Computed values

r2SCAN+U gives AuCrF3 (P1) a formation energy per atom of -2.37 eV atom⁻¹.
r2SCAN gives PdAgGa2 (C2/m) a theoretical density of 8.92 g/cm³, an energy above the convex hull of competing phases of 23 meV atom⁻¹, a cohesive energy (E_coh) of 3.48 eV atom⁻¹ and a density of states at the Fermi energy of 0.28 per eV per atom.
r2SCAN+rVV10 predicts that ZnTi2GeS6 (P-1) has a theoretical density of 3.61 g/cm³, an energy above the convex hull of competing phases of 102 meV atom⁻¹, a cohesive energy (E_coh) of 4.47 eV atom⁻¹ and a density of states at the Fermi energy of 0.03 per eV per atom.
r2SCAN+rVV10 gives AgZn2InSe4 (Pc) a modulus of rigidity of 20 GPa and a Young modulus of 53 GPa.
r2SCAN+rVV10 gives BeGa2Te2 (I-4m2) a formation energy per atom of -0.12 eV atom⁻¹.
r2SCAN gives CaZnUO5 (C2/c) an average volume per atom of 14.6 Å³ per atom.
a learned potential, on a structure that the potential relaxed and DFT didn't predicts that Ni3PdSb3 (Pnma) has an equilibrium volume V_0 from ML force field relaxation only (no DFT relaxation) of 16.86 Å³ per atom, a MLIP formation energy (MLIP-relaxed structure, no DFT relaxation) of -0.260 eV atom⁻¹ and a ΔE_MLIP vs. competing phases (MLIP-relaxed, not DFT-relaxed) of 110 meV atom⁻¹.
In the lab, HfGeO4 (I41/a) shows a volume of 10.34 Å³/atom (diffraction). r2SCAN predicts that scheelite HfGeO4 has an average volume per atom of 10.3 Å³ per atom.
r2SCAN+U predicts that Zn4MnFe3O8 (P1) (remark: the magnetic order is undecided) has a net spin moment of 0.00 μ_B/atom.
PBEsol predicts that ScMg3W6Si8 (P1) has a theoretical density of 8.75 g/cm³, an energy above the convex hull of competing phases of 96 meV atom⁻¹ and a density of states at the Fermi energy of 0.35 per eV per atom.
PET-MAD, harmonic, on a structure that the potential relaxed and DFT didn't predicts that SrNb2O5 (P2/m) has a minimum optical mode frequency at Γ from a machine-learning force field (MLFF, imaginary modes negative) of 67 cm⁻¹, an ω_max(Γ) (MLIP, no LO-TO splitting) of 702 cm⁻¹, a lowest phonon frequency at cell-doubling wavevectors from a machine-learning potential (negative if imaginary) of 39 cm⁻¹, a most negative phonon frequency (MLIP, 0 if no imaginary modes) of 0 cm⁻¹, a maximum phonon frequency (machine-learning potential) of 795 cm⁻¹ and an average phonon frequency from a machine-learning interatomic potential of 311 cm⁻¹.
r2SCAN gives V2W2Cl9 (P1) a theoretical density of 3.86 g/cm³ and a cohesive energy (E_coh) of 4.02 eV atom⁻¹.
r2SCAN+U+rVV10 gives CoSbF6 (P-1) a theoretical density of 4.61 g/cm³ and an energy above the convex hull of competing phases of 32 meV atom⁻¹.
r2SCAN predicts that ScMoN3 (C2/m) has a calculated smallest direct band-gap energy E_g,dir of 1.65 eV.
r2SCAN predicts that ScZr8Co9Ni3Sn9 (P31m) has a net spin moment of 0.00 μ_B/atom.
r2SCAN+rVV10 gives Y2NiSnSe6 (P21/c) a net spin moment of 0.00 μ_B/atom.